Computed values

Task: estimate the G0W0 with the Bethe-Salpeter equation (from r²SCAN) result for cubic O7P2Ti in Pa-3, #205.
Answer: calculated E_g^opt (G0W0+BSE) 4.12 eV, G0W0-BSE energy of the first direct exciton 4.14 eV and calculated exciton binding energy included in the optical gap 1.36 eV

Task: estimate the G0W0 with the Bethe-Salpeter equation (from r²SCAN) result for Ca2NCl in R-3m.
Answer: calculated E_g^opt (G0W0+BSE) 3.61 eV, G0W0-BSE energy of the first direct exciton 3.62 eV and calculated exciton binding energy included in the optical gap 0.58 eV

Q: What does G0W0 with the Bethe-Salpeter equation (from r²SCAN) give for beta-BrNZr (remark: estimated for the indirect exciton, with the direct one at 2.73 eV)?
A: The calculated E_g^opt (G0W0+BSE) is 2.22 eV.

Experimentally, O4VY (I41/amd) has a band gap of 3.8 eV.
Task: estimate the G0W0 with the Bethe-Salpeter equation (from r²SCAN) result for tetragonal O4VY in I41/amd, #141.
Answer: calculated E_g^opt (G0W0+BSE) 4.13 eV, G0W0-BSE energy of the first direct exciton 4.13 eV and calculated exciton binding energy included in the optical gap 1.03 eV

Task: estimate the G0W0 with the Bethe-Salpeter equation (from r²SCAN) result for tetragonal Br2CsH in I4/mcm, #140.
Answer: calculated E_g^opt (G0W0+BSE) 6.32 eV, G0W0-BSE energy of the first direct exciton 6.32 eV and calculated exciton binding energy included in the optical gap 1.04 eV

Task: estimate the G0W0 with the Bethe-Salpeter equation (from r²SCAN) result for monoclinic BBeLiO3 in P21, #4 (remark: estimated for the indirect exciton, with the direct one at 10.60 eV).
Answer: calculated E_g^opt (G0W0+BSE) 10.38 eV

Q: What does G0W0 with the Bethe-Salpeter equation (from r²SCAN) give for YOBr in R-3m (remark: estimated for the indirect exciton, with the direct one at 5.74 eV)?
A: The calculated E_g^opt (G0W0+BSE) is 5.50 eV.

Task: estimate the G0W0 with the Bethe-Salpeter equation (from r²SCAN) result for cubic AlBaH6Na in F-43m, #216 (remark: estimated for the indirect exciton, with the direct one at 5.19 eV).
Answer: calculated E_g^opt (G0W0+BSE) 4.67 eV

Q: What does G0W0 with the Wannier-Mott model (from r²SCAN) give for rhombohedral As2HgNa4 in R-3m, #166 (remark: estimated for the indirect exciton, with the direct one at 1.83 eV, and with the binding by the Wannier-Mott model)?
A: The calculated E_g^opt (G0W0+BSE) is 1.63 eV.

Task: estimate the G0W0 with the Bethe-Salpeter equation (from r²SCAN) result for monoclinic Br6Na2Zr in P21/c, #14.
Answer: calculated E_g^opt (G0W0+BSE) 3.64 eV, G0W0-BSE energy of the first direct exciton 3.68 eV and calculated exciton binding energy included in the optical gap 1.50 eV

Task: estimate the G0W0 with the Bethe-Salpeter equation (from r²SCAN) result for K2ZnI4 in P21.
Answer: calculated E_g^opt (G0W0+BSE) 4.64 eV, G0W0-BSE energy of the first direct exciton 4.64 eV and calculated exciton binding energy included in the optical gap 0.92 eV

Task: estimate the G0W0 with the Bethe-Salpeter equation (from r²SCAN) result for monoclinic BNaO6Si2 in C2, #5.
Answer: calculated E_g^opt (G0W0+BSE) 7.81 eV, G0W0-BSE energy of the first direct exciton 7.81 eV and calculated exciton binding energy included in the optical gap 0.87 eV

Experimentally, AgBr6Cs2In (Fm-3m) has an optical gap of 2.36 eV (powder, diffuse reflectance).
Q: What does G0W0 with the Wannier-Mott model (from r²SCAN) give for double perovskite AgBr6Cs2In (remark: with the Wannier-Mott model standing in for that equation)?
A: The calculated E_g^opt (G0W0+BSE) is 1.66 eV.

In the lab, BLiO2 (P21/c) shows an optical gap of 7.56 eV (vacuum-UV transmission cutoff).
Q: What does G0W0 with the Bethe-Salpeter equation (from r²SCAN) give for gamma-BLiO2?
A: The calculated E_g^opt (G0W0+BSE) is 10.18 eV, the G0W0-BSE energy of the first direct exciton is 10.27 eV and the calculated exciton binding energy included in the optical gap is 0.65 eV.

Task: estimate the G0W0 with the Bethe-Salpeter equation (from r²SCAN) result for cubic F6IrK2Na in Fm-3m, #225.
Answer: calculated E_g^opt (G0W0+BSE) 2.49 eV, G0W0-BSE energy of the first direct exciton 2.49 eV and calculated exciton binding energy included in the optical gap 4.47 eV

Task: estimate the G0W0 with the Bethe-Salpeter equation (from r²SCAN) result for monoclinic Na2O3Ti in C2/c, #15.
Answer: calculated E_g^opt (G0W0+BSE) 4.48 eV, G0W0-BSE energy of the first direct exciton 4.58 eV and calculated exciton binding energy included in the optical gap 1.94 eV

Q: What does G0W0 with the Bethe-Salpeter equation (from r²SCAN) give for rhombohedral CaCl3Cs in R-3c, #167?
A: The calculated E_g^opt (G0W0+BSE) is 7.64 eV, the G0W0-BSE energy of the first direct exciton is 7.64 eV and the calculated exciton binding energy included in the optical gap is 0.92 eV.

Task: estimate the G0W0 with the Bethe-Salpeter equation (from r²SCAN) result for double perovskite Ba2LuO6Ta.
Answer: calculated E_g^opt (G0W0+BSE) 4.98 eV, G0W0-BSE energy of the first direct exciton 4.98 eV and calculated exciton binding energy included in the optical gap 0.58 eV

Task: estimate the G0W0 with the Bethe-Salpeter equation (from r²SCAN) result for orthorhombic Br6CdK2Mg in Pmn21, #31.
Answer: calculated E_g^opt (G0W0+BSE) 5.06 eV, G0W0-BSE energy of the first direct exciton 5.09 eV and calculated exciton binding energy included in the optical gap 0.62 eV

Q: What does G0W0 with the Bethe-Salpeter equation (from r²SCAN) give for Cs2Cd3Nb2S9 in P1?
A: The calculated E_g^opt (G0W0+BSE) is 2.66 eV, the G0W0-BSE energy of the first direct exciton is 2.66 eV and the calculated exciton binding energy included in the optical gap is 0.93 eV.

Q: What does G0W0 with the Bethe-Salpeter equation (from r²SCAN) give for Na3Sc2(BO3)3 in R-3c?
A: The calculated E_g^opt (G0W0+BSE) is 5.63 eV, the G0W0-BSE energy of the first direct exciton is 5.63 eV and the calculated exciton binding energy included in the optical gap is 0.81 eV.

Q: What does G0W0 with the Bethe-Salpeter equation (from r²SCAN) give for titanite (CaO5SiTi) in C2/c, #15 (remark: estimated for the indirect exciton, with the direct one at 4.30 eV)?
A: The calculated E_g^opt (G0W0+BSE) is 4.22 eV.

Task: estimate the G0W0 with the Bethe-Salpeter equation (from r²SCAN) result for orthorhombic ordered Cs0.75Li0.25Cl in Amm2, #38.
Answer: calculated E_g^opt (G0W0+BSE) 6.98 eV, G0W0-BSE energy of the first direct exciton 6.98 eV and calculated exciton binding energy included in the optical gap 1.00 eV

Measurements on CaO3Ti (Pnma) find a band gap of 3.6 eV (approximate).
Q: What does G0W0 with the Bethe-Salpeter equation (from r²SCAN) give for rhombohedral CaO3Ti in R-3, #148?
A: The calculated E_g^opt (G0W0+BSE) is 4.90 eV, the G0W0-BSE energy of the first direct exciton is 4.90 eV and the calculated exciton binding energy included in the optical gap is 1.07 eV.